Computed values

crystal; symmetry; lab value; functional; remark; volume per atom [Å3/atom]
Cu3Au-type VIr3; -; volume 13.83 Å³/atom (diffraction); PET-OMat-S (machine-learned potential); -; 14.1
Cs3H2F; #71; -; SCAN+rVV10; -; 29.2
TiSi2-type TiGe2; -; volume 15.97 Å³/atom (diffraction); r2SCAN; -; 15.8
Ta4WC5; #139; -; PBEsol; -; 10.8
Ni3Cu4; #12; -; EAM (force field); -; 12.0
InNbO4; #13; volume 11.96 Å³/atom (diffraction); SevenNet-0 (machine-learned potential); -; 12.6
K3BiO4; #2; volume 18.71 Å³/atom (diffraction); PBEsol; -; 18.8
ZrGeO4; #141; ZrGeO4 (I41/a): volume 10.41 Å³/atom (diffraction); PBEsol; -; 11.8
V3Mo2Pd; P4/mmm; -; r2SCAN; -; 14.3
Ir2Cu3Al5; #12; -; HSE06; -; 14.5
BaMg2PtAu; #42; -; SCAN+rVV10; -; 23.1
Cu2CoPbSe4; Fmm2; -; MACE-MPA-0 (machine-learned potential); -; 23.7
TiTaRu2Al4; #99; -; PBEsol; -; 15.5
Ta5Mn; Cmmm; -; r2SCAN; -; 16.8
Ta4Ag7PdCu4; #107; -; r2SCAN; -; 15.7
CaGe2O5; #2; volume 11.35 Å³/atom (diffraction); MACE-MPA-0 (machine-learned potential); doubtful; 11.9